compound & space group & case & theory & result & expt. \\
\hline
tetragonal TaVTi$_4$Ga$_2$ & I4/mmm, No. 139 & - & PBEsol & electronic density of states near the Fermi level (within about 0.2 eV) 1.241 states/eV per atom; near-E$_F$ spin polarization -8.98 %; largest single-site spin moment (m$_{max}$) 0.832 μB & - \\
orthorhombic Ta$_2$PtPd & Cmmm, No. 65 & (001) biaxial strain, ε$_∥$ = +1.5%, ε$_⊥$ = 0 & HSE06 & electronic density of states near the Fermi level (within about 0.2 eV) 0.495 states/eV per atom; mean carrier speed at the Fermi energy 6.457 10⁵ m/s; average in-plane normal stress (+ tensile, − compressive) 8.465 GPa & - \\
cubic MgNbRuNi & F-43m, No. 216 & - & LAK & electronic density of states near the Fermi level (within about 0.2 eV) 0.829 states/eV per atom; mean carrier speed at the Fermi energy 3.243 10⁵ m/s & - \\
tetragonal iron hemiboride & I4/mcm, No. 140 & at 8 gigapascals & r²SCAN+rVV10 & electronic density of states near the Fermi level (within about 0.2 eV) 0.479 states/eV per atom; near-E$_F$ spin polarization -46.62 %; largest single-site spin moment (m$_{max}$) 2.389 μB & Fe2B (tetragonal CuAl2-type, I4/mcm) at ambient pressure: ordered moment = 1.9 μB (for Fe) \\
TaPd2 & Immm & - & LDA & electronic density of states near the Fermi level (within about 0.2 eV) 0.591 states/eV per atom; mean carrier speed at the Fermi energy 5.110 10⁵ m/s & - \\
orthorhombic MoPt$_3$ & Pmmm, No. 47 & - & LDA & electronic density of states near the Fermi level (within about 0.2 eV) 0.743 states/eV per atom; mean carrier speed at the Fermi energy 5.187 10⁵ m/s & - \\
tetragonal Zr$_2$Co & I4/mmm, No. 139 & - & LAK & electronic density of states near the Fermi level (within about 0.2 eV) 0.741 states/eV per atom; mean carrier speed at the Fermi energy 3.356 10⁵ m/s; near-E$_F$ spin polarization -19.11 %; largest single-site spin moment (m$_{max}$) 1.795 μB & - \\
SrPt2B2C & I4/mmm & - & HSE06 & electronic density of states near the Fermi level (within about 0.2 eV) 0.120 states/eV per atom & - \\
hexagonal BaAu$_2$Cu$_3$ & P6/mmm, No. 191 & - & SG4 & electronic density of states near the Fermi level (within about 0.2 eV) 0.410 states/eV per atom & - \\
orthorhombic Sr$_3$PdAs$_4$ & Immm, No. 71 & (001) in-plane biaxial strain of +2.4% & rev-vdW-DF2 & electronic density of states near the Fermi level (within about 0.2 eV) 0.290 states/eV per atom; strain energy 7.789 meV atom⁻¹; average in-plane normal stress (+ tensile, − compressive) 1.927 GPa & - \\
orthorhombic BaCaIr$_2$Ge$_6$ & Amm2, No. 38 & at 12 gigapascals & SG4 & electronic density of states near the Fermi level (within about 0.2 eV) 0.340 states/eV per atom & - \\
tetragonal SrLaZr$_2$O$_6$ & I-42m, No. 121 & - & r²SCAN-L & electronic density of states near the Fermi level (within about 0.2 eV) 0.401 states/eV per atom & - \\
orthorhombic Co$_4$HfNbSi$_4$ & Cmmm, No. 65 & - & rSCAN & electronic density of states near the Fermi level (within about 0.2 eV) 0.428 states/eV per atom & - \\
AuZn5 & P-62m & -0.5% biaxial strain in the (0001) plane & LDA & electronic density of states near the Fermi level (within about 0.2 eV) 0.182 states/eV per atom & - \\
cubic CoMgSb & F-43m, No. 216 & - & MS1 & electronic density of states near the Fermi level (within about 0.2 eV) 0.840 states/eV per atom; mean carrier speed at the Fermi energy 4.744 10⁵ m/s & - \\
trigonal Ga$_2$Al$_2$N$_3$P & P3m1, No. 156 & (0001) in-plane biaxial strain of +0.8% & LDA & electronic density of states near the Fermi level (within about 0.2 eV) 0.047 states/eV per atom; strain energy 1.570 meV atom⁻¹; average in-plane normal stress (+ tensile, − compressive) 2.474 GPa & - \\